Simulation summary

Cs$_2$CuScCl$_6$ (space group P$\bar{3}$m1) | PBEsol | unit-cell parameter a 7.211 Å | cell length c 5.937 Å | mass density 3.646 g/cc | average nearest-neighbor distance 2.705 Å
Ge$_3$Sb$_4$ (space group P31c) | SevenNet-l3i5 (machine-learned potential) | G$_H$ 6.39 GPa | VRH-averaged elastic modulus E 17.49 GPa | c$_{11}$ 30.60 GPa | c$_{12}$ 19.53 GPa | c$_{13}$ 16.83 GPa | c$_{33}$ 33.95 GPa
WMo3S8 (space group Imm2), -1.5% biaxial strain in the (010) plane | PBE+D3(BJ) (remark: doubtful) | electron effective mass 0.51 m_0
CoPd (space group P3m1), -2.4% uniaxial strain along [0001] | PET-OMat-S (machine-learned potential) | strain energy E$_s$ 5.945 meV atom⁻¹ | σ$_{uniaxial}$ (tensile > 0) -5.958 GPa
PbSnO2, sheet, -1.5% uniaxial strain along a shortest lattice vector | LDA | theoretical band-gap energy 2.6 eV
Sc$_2$AlGaO$_6$ (space group R3) | HSE06 | theoretical band-gap energy 6.2 eV
Co$_3$Ni$_2$Si$_{10}$ (space group Immm), -1.2% uniaxial strain along [100] | PBE | DOS near E$_F$ (about ±0.4 eV) 0.218 states/eV per atom | strain energy E$_s$ 1.272 meV atom⁻¹ | σ$_{uniaxial}$ (tensile > 0) -2.572 GPa
AuCu3-type LuGa$_3$, +4.5% uniaxial strain along [111] | BLYP | volume 21 A^3/atom; vs measured: unstrained LuGa3 (Pm-3m): volume = 18.11 Å³/atom (diffraction)
Nd2NiO4 (space group I4/mmm), +1% biaxial strain in the (110) plane | PBEsol | DOS near E$_F$ (about ±0.2 eV) 1.862 states/eV per atom | spin polarisation in the vicinity of the Fermi level 90.64 % | largest local spin magnetic moment μ$_{spin}$ 2.679 μB | strain energy E$_s$ 3.068 meV atom⁻¹ | avg. in-plane stress (+ = tension) 3.093 GPa; vs measured: unstrained Nd2NiO4 (low-temperature tetragonal (LTT) Ruddlesden-Popper, P42/ncm): ordered moment = 3.2 μB (powder, for Nd, 1.5 K, earlier experiment)
spinel FeCr$_2$S$_4$ (space group Fd$\bar{3}$m), -1.5% biaxial strain in the (001) plane, other dimensions held | PBE (remark: not the ground state) | magnetic moment 1.4 μB/atom; vs measured: unstrained FeCr2S4 (normal spinel, Fd-3m): saturation moment per atom = 0.2686 μB (single crystal, 4.2 K, SQUID magnetometry)
Al$_2$GeSiO$_7$ (space group Cm) | SevenNet-0 (machine-learned potential) | volume 11 A^3/atom
ScGa2AlO6 (space group R3), R3 order with 54% unlike pairs | revPBE | electron effective mass 0.38 m_0
Sn$_4$ZrGe$_3$ (space group P3m1) | SevenNet-l3i5 (machine-learned potential) | c$_{44}$ 5.97 GPa
PtCu$_4$Al$_5$ (space group C2/m) | PET-OMat-S (machine-learned potential) | formation enthalpy -0.4 eV per atom
Sn$_2$PbSi (space group R3m) | PBE | volume 34 A^3/atom
ZrNb7N8 (space group P2/m) | PET-OMat-S (machine-learned potential) | G$_H$ 97.36 GPa | VRH-averaged elastic modulus E 261.4 GPa
NbSbBr (space group R3m) | optB88-vdW | volume 25 A^3/atom
Zr$_2$NbAl$_9$ (space group C2/m) | PBEsol | DOS near E$_F$ (about ±0.4 eV) 0.304 states/eV per atom
CuAu-I AlInAs$_2$ | rSCAN | electron effective mass 0.08 m_0
cubic PbZrO$_3$ | BLYP | formation enthalpy -2.6 eV per atom
NaY$_2$FeO$_6$ (space group R$\bar{3}$) | PBE0 | theoretical band-gap energy 3.5 eV
CoNiGeSi (space group P4mm) | LDA | mean magnitude of the group velocity on the Fermi surface 3.429 10⁵ m/s
BP (space group P6$_3$/mmc) | rev-vdW-DF2 | compression modulus 73 GPa; vs measured: BP (F-43m): bulk modulus = 175 GPa (polycrystal, 298 K)
Sc$_2$InGaO$_6$ (space group P$\bar{6}$m2) | PBE | hole conductivity effective mass (directional harmonic mean) 1.196 m_0
InBPAs (space group R3m) | PBEsol (remark: without LO-TO splitting) | ω$_{max}$(Γ) 712 cm^-1
RuBi$_2$FeO$_6$ (space group C2/m) | PET-OMat-S (machine-learned potential) | volume 13 A^3/atom
Sr$_2$ZrRuO$_6$ (space group Amm2), at 2 GPa | PBEsol | volume 13 A^3/atom
HfSeTe (space group P6$_3$mc) | r2SCAN+D3(BJ) | mass density 7.609 g/cc | average nearest-neighbor distance 2.750 Å | unit-cell parameter a 3.768 Å | cell length c 13.67 Å | avg. NN distance at the Hf site (6 neighbors) 2.788 Å
ZrCu$_2$Al (space group Fm$\bar{3}$m), on the lattice of ZrCu2Cd | PBE | compression modulus 92 GPa
skutterudite LaRu$_4$P$_{12}$, -1% uniaxial strain along [001] | PBEsol | DOS near E$_F$ (about ±0.4 eV) 0.201 states/eV per atom | strain energy E$_s$ 1.212 meV atom⁻¹ | σ$_{uniaxial}$ (tensile > 0) -2.593 GPa
GaAl$_2$Sb$_3$ (space group I$\bar{4}$m2) | PBEsol | theoretical minimum direct energy gap 0.682 eV
WTi3Si4 (space group Pmm2), -3% uniaxial strain along [001] | PBE | DOS near E$_F$ (about ±0.2 eV) 0.503 states/eV per atom | strain energy E$_s$ 5.180 meV atom⁻¹ | σ$_{uniaxial}$ (tensile > 0) -3.549 GPa